1. CdHgTe2 (P4/mmm): DFT-LDA density of states within about 0.2 eV of the Fermi level 0.470 states/eV per atom
2. monoclinic ZrTiSn<sub>2</sub>Se<sub>8</sub> (P2/m, no. 10): PBE+D3(BJ) density of states within about 0.4 eV of the Fermi level 0.303 states/eV per atom
3. rhombohedral LaYAl<sub>2</sub>S<sub>6</sub> (R32, no. 155), +2.4% biaxial strain in the (0001) plane: CHGNet 0.3.0 (machine-learned potential) volume 20.6 Å³/atom
4. In<sub>3</sub>GaTe<sub>4</sub>, 2D slab, +4.5% biaxial strain in its plane: DFT-LDA (remark: doubtful) hole mass (harmonic mean over directions) 1.068 m_e
5. CoPt3Al6 (P3m1), +0.8% biaxial strain in the (0001) plane: EAM (force field) energy relative to the unstrained cell 0.870 meV/atom, mean in-plane stress, positive in tension 1.079 GPa
6. rhombohedral In<sub>3</sub>AlO<sub>6</sub> (R3, no. 146): DFT (r2SCAN) lowest optical phonon at the zone centre (negative if imaginary) 138.3 cm⁻¹
7. MgZnO2 (R-3m): LDA (VWN) (remark: doubtful: it includes the strain energy of another functional's geometry) energy relative to the Cm structure -13.77 meV/atom
8. trigonal LaBiIn<sub>2</sub>O<sub>6</sub> (P-3m1, no. 164): DFT (PBEsol) volume 15.3 Å³/atom
9. BiSbSe3, sheet: HSE06@PBE ionization potential 5.80 eV
10. orthorhombic Ta<sub>2</sub>Mo<sub>2</sub>GeSi<sub>7</sub> (Imm2, no. 44): r2SCAN+rVV10 (remark: doubtful: it includes the strain energy of another functional's geometry) formation energy -0.38 eV/atom
11. TiO<sub>2</sub>-B, +3.6% uniaxial strain along [001], other dimensions held: DFT (PBE) computed smallest direct gap 2.834 eV [experimental value: unstrained TiO2 (anatase, I41/amd): smallest direct gap 3.98 eV (experiment quoted from earlier work)]
12. BAlSbAs (Cm): DFT (PBEsol) density 4.759 g/cm³, mean distance to the nearest neighbour 2.249 Å, lattice constant a 12.73 Å, lattice constant b 7.663 Å, lattice constant c 9.192 Å, β of the conventional cell 133.1 °
13. orthorhombic Ru<sub>5</sub>Ni<sub>3</sub> (Pmm2, no. 25), -2.4% biaxial strain in the (001) plane: DFT (PBEsol) lattice constant a 2.587 Å, lattice constant b 4.027 Å, lattice constant c 9.253 Å, density 11.74 g/cm³, mean distance to the nearest neighbour 2.514 Å, shortest distance from Ni to its first shell of neighbours 2.502 Å
14. Ag6InSn (P4/mmm): MACE-MPA-0 (machine-learned potential) elastic constant C44 23.82 GPa, Poisson's ratio (Hill average) 0.383, longitudinal speed of sound in a polycrystal 3.075 km/s, transverse speed of sound in a polycrystal 1.339 km/s, elastic Debye temperature 167.9 K
15. Si7C (P-43m): Tersoff (force field) volume 17.0 Å³/atom
16. Sn<sub>3</sub>GeS<sub>8</sub>, 2D slab, +3% uniaxial strain along a shortest lattice vector, other dimensions held: DFT (PBE) computed smallest direct gap 1.222 eV
17. monoclinic Lu<sub>2</sub>Si<sub>2</sub>O<sub>7</sub> (C2/m, no. 12), +2% biaxial strain in the (001) plane: optB88-vdW (remark: doubtful) hole mass (harmonic mean over directions) 2.039 m_e
18. tetragonal ScHf<sub>2</sub>TaO<sub>8</sub> (I-4, no. 82): hybrid DFT (HSE06) computed smallest direct gap 5.581 eV
19. rhombohedral In<sub>3</sub>GaO<sub>6</sub> (R3, no. 146), -1% biaxial strain in the (0001) plane: DFT (PBEsol) (remark: doubtful) hole mass (harmonic mean over directions) 1.550 m_e
20. tetragonal Pt<sub>6</sub>AgZn (P4/mmm, no. 123): DFT (PBEsol) lattice constant a 3.909 Å, lattice constant c 7.805 Å, density 18.71 g/cm³, mean distance to the nearest neighbour 2.733 Å, shortest distance from Pt to its first shell of neighbours 2.723 Å, longest distance from Pt to its first shell of neighbours 2.802 Å
21. trigonal SnSi<sub>3</sub> (P3m1, no. 156): PET-OMat-S (machine-learned potential) elastic constant C44 36.86 GPa
22. rhombohedral Zn<sub>2</sub>STe (R3m, no. 160), +0.75% uniaxial strain along [0001]: DFT (PBE) energy relative to the unstrained cell 0.286 meV/atom, uniaxial stress, positive in tension 0.678 GPa
23. cubic TaC (Fm-3m, no. 225), on the lattice of ZrC: DFT-LDA computed band gap 0.00 eV
24. simple cubic Si: DFT (PBEsol) volume 15.9 Å³/atom [experimental value: Si (Fd-3m): volume 20.02 Å³/atom (300 K, diffraction)]